DFT results

At the DFT-r2SCAN level, tetragonal ScIn5N6 (#115) shows a lowest zone-center optical phonon frequency (negative if imaginary) of 66.74 cm^-1.

Experimentally, GaAs0.75Sb0.25 (alloy, F-43m) has a band gap of 1.08 eV (film, 300 K, photoemission). At the HSE12s level, Ga4As3Sb (Amm2) (on the lattice of In4As3Sb) shows a calculated band gap of 0.00 eV.

At the DFT-PBEsol level, tetragonal HfRhAu2 (#123) shows an electronic density of states near the Fermi level (within about 0.2 eV) of 0.844 states/eV per atom, a Fermi velocity averaged over the Fermi surface of 2.683 10⁵ m/s, an arithmetic mean of the Voigt and Reuss shear moduli of 52.29 GPa, a modulus of elasticity (Hill average) of 144.3 GPa, an elastic constant C11 of 269.3 GPa and an elastic constant C12 of 155.5 GPa.

At the PET-OMAD-S (machine-learned potential) level, cubic Sc2AgSn (#225) shows an atomic volume of 20.4 Å³ per atom.

At the DFT-r2SCAN level, cubic Cu2As (#225) shows a volumetric mass density of 7.387 g/cc, a mean nearest-neighbour distance of 2.452 angstrom, a cell length a of 5.663 angstrom and a mean Cu-site bond distance (CN = 4) of 2.452 angstrom.

At the PET-OMAD-S (machine-learned potential) level, orthorhombic Sc3InBN5 (#44) shows a formation enthalpy of -0.86 eV per atom.

At the SevenNet-l3i5 (machine-learned potential) level, rhombohedral LiGeNO (#160) shows an elastic constant C44 of 31.53 GPa, a Poisson's ratio (Hill) of 0.266, an aggregate compressional wave velocity VP of 6.338 km/s, a polycrystalline shear wave velocity of 3.577 km/s and a Debye characteristic temperature from elastic data of 530.8 K.

At the SevenNet-l3i5+D3(BJ) (machine-learned potential) level, tetragonal LaYO2F2 (#99) (remark: doubtful: the cell and its end members may not have kept one structure) shows a mixing energy relative to YOF and LaOF in the P4/nmm structure of 19.70 meV per atom.

According to DFT-r2SCAN, cubic MgHfAu2 (#225) (lattice fixed to that of MgHfPd2) has a mean nearest-neighbour distance of 2.800 angstrom and a mean Au-site bond distance (CN = 8) of 2.800 angstrom.

According to DFT-HSE06, Hf2SnN MAX phase (#194) has an atomic volume of 16.6 Å³ per atom.

According to DFT-PBEsol, cubic Ba2LaSbO6 (#225) (lattice fixed to that of Ba2YSbO6) (remark: without LO-TO splitting) has a maximum zone-center phonon frequency (no LO-TO splitting) of 829 cm^-1.

At the DFT-HSE06 level, monoclinic ZrWO4 (#7) (remark: doubtful) shows a calculated minimum direct band gap of 0.460 eV.

According to DFT-HSE06, monoclinic CsCu3S2 (#12) (lattice fixed to that of TlCu3S2) has a calculated minimum direct band gap of 1.888 eV.

At the DFT-r2SCAN level, Na2HgSiSSe3 (Cm) shows a calculated minimum direct band gap of 1.540 eV.

According to DFT-PBEsol, monoclinic SrPdO3 (#12) ((010) biaxial strain, ε∥ = +2%, ε⊥ = 0) has a lowest zone-center optical phonon frequency (negative if imaginary) of 18.04 cm^-1, a relative permittivity εr (electronic contribution, averaged over directions) of 5.879 and an isotropically averaged refractive index n(λ → ∞) of 2.425.

According to PET-OMat-S (machine-learned potential), orthorhombic In4GaP3Bi2 (#44) has a lowest zone-center optical phonon frequency (negative if imaginary) of 11.71 cm^-1.

At the PET-OMAD-S (machine-learned potential) level, tetragonal WAgGa2 (#123) shows a lowest zone-center optical phonon frequency (negative if imaginary) of -27.51 cm^-1.

At the PET-OMAD-S (machine-learned potential) level, rhombohedral Hf5Ga2C3 (#166) (P = 4 GPa) shows a lowest zone-center optical phonon frequency (negative if imaginary) of 49.37 cm^-1.

According to HISS, trigonal W2TiSiC4 (#156) ((0001) biaxial strain, ε∥ = +2%, ε⊥ = 0) has a calculated band gap of 0.00 eV.

At the DFT (LDA) level, tetragonal MgSc2Zr (#99) shows a formation enthalpy of 0.01 eV per atom.

At the PET-OMat-S (machine-learned potential) level, rhombohedral KLi2Sb (#160) shows a bulk modulus B0 of 16 GPa.

According to DFT-PBEsol, tetragonal ZrW2Si2 (#127) has an atomic volume of 15.5 Å³ per atom.

As measured, unstrained SiO2 (quartz, P3121) has a band gap of 9.0 eV (approximate). At the DFT-HSE06 level, SiO2 (I41/amd) (on the lattice of GeO2) shows a calculated band gap of 5.64 eV.

According to DFT-r2SCAN, InAl5P6 (C222) (on the lattice of InAl5As6) has a mean nearest-neighbour distance of 2.472 angstrom and a mean P-site bond distance (CN = 4) of 2.488 angstrom.

In experiments on NiCo (alloy, Fm-3m), the ordered moment is 1.8 μB (for Co, neutron diffuse scattering). At the DFT (LDA) level, NiCo (Fddd) shows an electronic density of states near the Fermi level (within about 0.4 eV) of 1.278 states/eV per atom, an electron spin polarization in an energy window around EF of -61.28 % and a maximum spin magnetic moment on a single atom of 1.615 μ_B.

According to DFT-r2SCAN, orthorhombic VRh2 (#63) has an electronic density of states near the Fermi level (within about 0.2 eV) of 1.046 states/eV per atom.

According to DFT (LDA), Sc3Ti3W2Zn4 (I4/mmm) (remark: doubtful: it includes the strain energy of another functional's geometry) has a formation enthalpy of -0.10 eV per atom.

As measured, Al0.75Ga0.25N (alloy, wurtzite, P63mc) has a band gap of 5.25 eV (film, 300 K, deep-UV photoluminescence). At the DFT-HSE06 level, GaAl3N4 (C2/m) (-3% biaxial strain in the (001) plane) shows a calculated band gap of 4.55 eV.

At the DFT-PBEsol level, cubic ScZrRh2 (#225) shows an electronic density of states near the Fermi level (within about 0.2 eV) of 0.779 states/eV per atom and a Fermi velocity averaged over the Fermi surface of 4.228 10⁵ m/s.

According to r2SCAN+D3(BJ), trigonal ZrHf2S3Se3 (#156) has a lowest zone-center optical phonon frequency (negative if imaginary) of 18.82 cm^-1.

According to HSEsol, Ga3PAsBi (Imm2) has a calculated minimum direct band gap of 0.213 eV.

At the DFT-r2SCAN level, hexagonal Mg5Zn (#189) shows an atomic volume of 20.7 Å³ per atom.